Computed values

Q: What does DFT (LDA) give for B2 FeAl?
A: The mean density of states in a window of roughly ±0.2 eV centred on EF is 1.117 states/eV per atom, the Fermi-surface average of vF is 3.092 10⁵ m/s, the DOS spin polarization near EF is -70.43 % and the largest on-site spin moment is 0.712 μ_B.
Measurements on it find an ordered moment of 0 μB (for Fe).